crystal & symmetry & system & observed & functional & calculated bandgap energy [eV] \\
\hline
ZnSnO3 & C2/m & - & ZnSnO3 (R-3): optical gap 3.7 eV (at an unstated temperature, by optical absorption) & HSE06@PBE & 2.76 \\
Ge$_{3}$Si$_{5}$ & Amm2, orthorhombic & (100) biaxial strain, ε = -1% & - & HSE06@PBE & 0.84 \\